Task: estimate the r2SCAN+U result for AgCrF6 [P-1].
Answer: formation enthalpy -2.16 eV per atom

Task: estimate the r2SCANh, of the electrons alone, at long wavelengths result for NaCaSiO3(OH) [P2_1].
Answer: optical anisotropy Δn 0.039 and index of refraction (n) 1.602

Experimentally, Ba3In2O6 (I4/mmm) has a band gap of 2.8 eV (tetragonal, powder).
Task: estimate the DD-r2SCANH with spin-orbit coupling result for Ba3In2O6 [I4/mmm].
Answer: theoretical band-gap energy 2.98 eV

Q: What does r2SCAN, with independent particles give for Dy2CO [C2/c]?
A: The thin-film extinction coefficient (k) at λ = 193 nm is 1.27 and the film RI at 193 nm is 2.23.

Q: What does r2SCAN give for ordered Sc0.5In0.5N [Pmc2_1]?
A: The mass density is 5.22 g cm⁻³, the E_hull (compound itself excluded from the hull) is 149 meV per atom and the crystal binding energy relative to isolated atoms is 4.99 eV per atom.

When MgGeO3 (C2/c) is measured, the volume is 10.88 Å³/atom (293 K, diffraction).
Q: What does HSE06 give for orthoenstatite-type MgGeO3?
A: The mean atomic volume is 11.3 Å3/atom.

Task: estimate the r2SCAN, with independent particles result for YPd4AuAl2 [I4/mmm].
Answer: thin-film extinction coefficient (k) at λ = 248 nm 1.92 and film RI at 248 nm 1.69

Q: What does r2SCAN give for ZrTiN [I4_1md]?
A: The shear modulus μ is 96.5 GPa and the Young modulus is 244 GPa.

Q: What does r2SCAN give for monoclinic FeGe?
A: The formation enthalpy is 0.03 eV per atom.

Task: estimate the Meep, on r2SCAN+rVV10 result for Ta2VSe6 [C2/m].
Answer: WGP extinction ratio at 365 nm 16.3 dB and TM transmittance of the wire-grid polarizer at 365 nm 72 %

Task: estimate the r2SCAN result for Y12Co6Cu [Im-3].
Answer: bandwidth of hyperbolic dispersion 0.00 eV, C* (CIE L*C*h) 3, L* 77, a* (redness/greenness) 0.00, color coordinate b* -3 and minimum plasma energy over polarizations 1.47 eV

Q: What does HSE06 give for SrGaAsO [P63mc]?
A: The mean atomic volume is 20.8 Å3/atom.